Simulation summary

rev-vdW-DF2 gives TiWGe2Si2 (F222) (remark: doubtful: it includes the strain energy of another functional's geometry) an E_f of -0.14 eV/atom.
PBEsol gives C substituting for N in baddeleyite-type NbNO (P21/c) (25% C) an a of 4.978 Å, a unit-cell parameter b of 5.095 Å, a length of lattice vector c of 5.111 Å, a doped-site bond distance d_avg, averaged over the 4 nearest neighbours of 2.145 Å and a change in average atomic volume of 1.101 %.
rVV10 gives LiBi2 (Cmcm) a computed band-gap energy of 0.00 eV.
PBE predicts that LiAg3 (Imm2) has an E_f of -0.12 eV/atom.
HSE06 gives a 2D form of SnGeBi4Te8 (C2/m) (2-layer-thick film) a computed E_g^dir of 0.932 eV.
r²SCANh gives ferroelectric LiNbO3 (R3c) a computed band-gap energy of 4.69 eV. When it is measured, the band gap is 4.2 eV (trigonal, single crystal).
MACE-MPA-0+D3(BJ) (machine-learned potential) predicts that In2GaAl2As5 (Cm) has an E_f of -0.29 eV/atom.
PBEsol predicts that Sc3Al2InN6 (Cm) (remark: doubtful) has a hole effective mass m_h* harmonically averaged over directions of 0.592 m₀.
r2SCAN predicts that the (100) CsAgF3 surface (I4/mcm) (12.6-Å-thick slab) has a surface energy γ of 0.35 J/m^2.
vdW-DF-C09 gives the (001) rock-salt PbS surface (5.9-Å-thick slab) (remark: doubtful: it includes the strain energy of another functional's geometry) a surface energy γ of 0.38 J/m^2.
PET-OMat-S (machine-learned potential) gives Hf2Sn2Te3SSe4 (P1) an E_f of -0.53 eV/atom.
LDA predicts that RbC8 (P6/mmm) has an E_f of -0.06 eV/atom. In the lab, RbC8 (Fddd) shows a formation enthalpy of -11.6 kcal/mol (298 K).
PBE predicts that the (110) surface of IrNi2Au (Pmmm) (6.5 Å film) has a surface energy γ of 1.56 J/m^2.
r2SCAN predicts that 3R-MoTe2 (R3m) (remark: doubtful: it includes the strain energy of another functional's geometry) has an E_f of -0.30 eV/atom. When MoTe2 (P21/m) is measured, the formation enthalpy is -0.2902 eV/atom (powder, 298.15 K, quoted from O'Hare and Hope).
r2SCAN gives the (010) NiSi surface (Pmmn) (9.8-Å-thick slab) a WF of 4.98 eV. Measurements on NiSi (Pnma) find a work function of 4.82 eV.
PBEsol gives the neutral C vacancy (V_{C}) (next to 4 Hf and 2 Ti) in TiHfCN (I-4m2) (supercell size: 32 atoms, reference: pure elements) a defect formation energy of 1.64 eV.